Simulation summary

1. Cd3SSeTe (space group Cm), Cm order with 57% unlike pairs: PBEsol V/N 28.8 Å3/atom
2. κ-Al$_{2}$O$_{3}$: rigid-ion Morse (force field) V/N 8.7 Å3/atom [expt.: volume = 9.03 Å³/atom (diffraction)]
3. PdNiSi2 (space group Pmn21), -3.6% biaxial strain in the (010) plane: PET-OMAD-S (machine-learned potential) V/N 12.9 Å3/atom
4. Ca4Te3Se (space group Pm-3m): LDA V/N 28.7 Å3/atom